First-principles data

Compound, Space group, Functional, Result, lab value
RhCoAcO₆, P312, r2SCAN+U shifted to the HSE06 gap, "long-wavelength index of refraction 3.23; ion-clamped dielectric constant 10.4; refractive index n (λ = 589 nm) 1.25; zero-frequency electronic birefringence Δn(0) 0.338; birefringence at 589 nm 0.525; E_onset (direct absorption, α = 1/μm) 1.10 eV", -
Al₂Sr₅Sb₆, Pnma, r2SCAN+rVV10 shifted to the HSE06 gap, "long-wavelength index of refraction 3.27; ion-clamped dielectric constant 10.7; refractive index n (λ = 589 nm) 4.18; zero-frequency electronic birefringence Δn(0) 0.495; birefringence at 589 nm 0.763; E_onset (direct absorption, α = 1/μm) 1.58 eV", -
rutile-type manganous fluoride, -, r2SCAN+U shifted to the HSE06 gap, long-wavelength index of refraction 1.50; ion-clamped dielectric constant 2.24; refractive index n (λ = 589 nm) 1.51; zero-frequency electronic birefringence Δn(0) 0.021; birefringence at 589 nm 0.022; Abbe number (ν_d) 67, "refractive index = 1.476 (rutile, single crystal), electronic permittivity = 2.25 (rutile, single crystal, along c, infrared reflectivity), size of the birefringence = 0.029 (at 632 nm)"
UCa₂H₈, Immm, r2SCAN shifted to the HSE06 gap, "long-wavelength index of refraction 2.24; ion-clamped dielectric constant 5.02; refractive index n (λ = 589 nm) 2.37; zero-frequency electronic birefringence Δn(0) 0.150; birefringence at 589 nm 0.240; E_onset (direct absorption, α = 1/μm) 2.37 eV", -
sodium tetratungstate, C2/m, r2SCAN shifted to the HSE06 gap, long-wavelength index of refraction 2.13; ion-clamped dielectric constant 4.55; refractive index n (λ = 589 nm) 2.23; zero-frequency electronic birefringence Δn(0) 0.184; birefringence at 589 nm 0.251; Abbe number (ν_d) 15, -
BaCa2MgSe4, Cmcm, r2SCAN+rVV10 shifted to the HSE06 gap, long-wavelength index of refraction 2.23; ion-clamped dielectric constant 4.98; refractive index n (λ = 589 nm) 2.34; zero-frequency electronic birefringence Δn(0) 0.024; birefringence at 589 nm 0.023; Abbe number (ν_d) 15, -
C24H22CuN4O4, P-1, r2SCAN+rVV10 shifted to the HSE06 gap, long-wavelength index of refraction 1.77; ion-clamped dielectric constant 3.13; refractive index n (λ = 589 nm) 1.81; zero-frequency electronic birefringence Δn(0) 0.439; birefringence at 589 nm 0.493; Abbe number (ν_d) 25, -
CsFeS₂O₈, P-3, r2SCAN+U shifted to the HSE06 gap, long-wavelength index of refraction 1.68; ion-clamped dielectric constant 2.81; refractive index n (λ = 589 nm) 1.72; zero-frequency electronic birefringence Δn(0) 0.001; birefringence at 589 nm 0.003; Abbe number (ν_d) 21, -